Simulation summary

| compound | symmetry | case | measured | theory | remark | result |
|---|---|---|---|---|---|---|
| Sb4S3SeTe2 | R3m | +1.8% shear strain between [11-20] and [1-100] | - | r²SCAN+D3(BJ) | - | lowest optical phonon at the zone centre (negative if imaginary) 12.42 cm⁻¹ |
| Ni3Sn4 | C2/m | at 5 GPa | - | PET-OMat-S (machine-learned potential) | - | lowest optical phonon at the zone centre (negative if imaginary) 97.36 cm⁻¹ |
| In2GaAlP4 | Cm | -1.2% biaxial strain in the (100) plane | - | PET-OMat-S (machine-learned potential) | - | energy relative to the unstrained cell 3.263 meV/atom; mean in-plane stress, positive in tension -1.843 GPa |
| Sr4Ag2N | I4/mmm | - | - | HSE06 | - | computed band gap 0.00 eV |
| Mn3FeAl4 | P4/mmm | - | - | PBEsol | - | magnetic moment 0.75 μB/atom |
| CuTlSe2 | I-42d | - | formation enthalpy = -98 kJ/mol (at 298 K, by electromotive force measurements) | r2SCAN | - | formation energy -0.30 eV/atom |
| CuMgBi | C2/m | - | - | PBEsol | - | lowest optical phonon at the zone centre (negative if imaginary) 35.69 cm⁻¹ |
| BaZn2SnGe | Imm2 | - | - | PET-MAD-S 1.6 (machine-learned potential) | doubtful: the cell is unstable against strain in DFT | shear modulus (Hill average) 26.42 GPa; Young's modulus (Hill average) 66.96 GPa; Poisson's ratio (Hill average) 0.267; longitudinal speed of sound in a polycrystal 3.596 km/s; transverse speed of sound in a polycrystal 2.026 km/s; elastic Debye temperature 233.6 K |
| SrNiSnGe2 | I4mm | - | - | PBEsol | - | resistivity at 300 K 17.4 μΩ cm |
| ZnSc3Ru2 | P4/mmm | - | - | revTPSS | - | computed band gap 0.00 eV |
| B2 CoGa | Pm-3m | - | - | HISS | - | density of states within about 0.2 eV of the Fermi level 0.241 states/eV per atom; mean Fermi velocity 3.768 10⁵ m/s |
| magnesium hexafluorostannate (MgSnF6) | R-3 | - | - | M06-2X | - | computed band gap 9.73 eV |
| CsAgPo | P4/nmm | (001) in-plane biaxial strain of +2% | - | PET-MAD-S 1.6 (machine-learned potential) | - | volume 38.8 Å³/atom |
| K2SiCl6 | Fm-3m | - | - | PBEsol | doubtful | hole mass (harmonic mean over directions) 1.375 m_e |
| SrTa2S4O2 | C2 | - | - | optB86b-vdW | doubtful: the cell and its end members may not have kept one structure | energy of mixing from SrTa2O6 and SrTa2S6 in the P-31m structure -9.222 meV/atom |
| YInS2 | R-3m | - | - | PBEsol | - | elastic Debye temperature 280.4 K |
| SrMgGaAl2 | Imm2 | - | - | SevenNet-l3i5 (machine-learned potential) | - | lowest optical phonon at the zone centre (negative if imaginary) 82.32 cm⁻¹ |
| Hf4RhZn | P4/mmm | (001) in-plane biaxial strain of +2% | - | r2SCAN | without LO-TO splitting | highest zone-center phonon 175 cm-1 |
| epsilon-indium monoselenide | - | applied [1-100]–[0001] shear of +1.12% | unstrained InSe (P-6m2): highest zone-centre phonon = 226 cm⁻¹ (Raman scattering) | HSE06+D3 | without LO-TO splitting | highest zone-center phonon 230 cm-1 |
| CaMgVI6 | P312 | (0001) in-plane biaxial strain of -1% | - | r²SCANh | - | magnetic moment 0.33 μB/atom |
| ZrIr2Zn | P4/mmm | +1.5% equibiaxial strain in (110), other strain components zero | - | r2SCAN | without LO-TO splitting | highest zone-center phonon 211 cm-1 |
| Zr2CdZn6 | P6/mmm | - | - | SG4 | - | volume 16.6 Å³/atom |
| Cs2NaInBr4 | P2/m | - | - | SevenNet-l3i5 (machine-learned potential) | - | shear modulus (Hill average) 6.02 GPa; Young's modulus (Hill average) 15.60 GPa; Poisson's ratio (Hill average) 0.296; longitudinal speed of sound in a polycrystal 2.397 km/s; transverse speed of sound in a polycrystal 1.289 km/s; elastic Debye temperature 123.8 K |
| Cu2HgZrSe2Te2 | Fmm2 | (100) in-plane biaxial strain of +2% | - | Hartree-Fock | - | energy relative to the unstrained cell 4.125 meV/atom; mean in-plane stress, positive in tension 0.968 GPa |
| Ba3Lu2O7 | I4/mmm | +2% biaxial strain in the (110) plane | - | r2SCAN | - | volume 17.1 Å³/atom |
| Ba3SrBe2As4 | Cm | - | - | r2SCAN | - | density 4.579 g/cm³; mean distance to the nearest neighbour 2.658 Å; lattice constant a 18.33 Å; lattice constant b 4.208 Å; lattice constant c 7.688 Å; β of the conventional cell 90.63 ° |
| Pb5CdSe6 | C2/m | - | - | PET-MAD-S 1.6 (machine-learned potential) | - | formation energy -0.67 eV/atom |
| RbYS2 | R-3m | - | - | PBEsol | - | lowest optical phonon at the zone centre (negative if imaginary) 78.07 cm⁻¹; mean lattice thermal conductivity at 300 K 4.167 W/(m K); lattice thermal conductivity across the c axis at 300 K 4.733 W/(m K); lattice thermal conductivity along the c axis at 300 K 3.033 W/(m K); mean lattice thermal conductivity at 300 K with a single isotope of each element 4.207 W/(m K) |
| Ga4NP2Sb | P3m1 | uniaxial [1-100] strain of +2% | - | MACE-MPA-0 (machine-learned potential) | - | volume 20.5 Å³/atom |
| CdHgS2 | Pmc21 | - | - | SCAN+rVV10 | - | volume 25.3 Å³/atom |
| BiTlF6 | R-3 | +1.2% biaxial strain in the (10-10) plane | - | PBE0 | - | computed smallest direct gap 5.046 eV |
| Ga2SeTe2 | Imm2 | at 8 GPa | - | r2SCAN | - | longest distance from Te to its first shell of neighbours 2.591 Å; change in volume -16.55 % |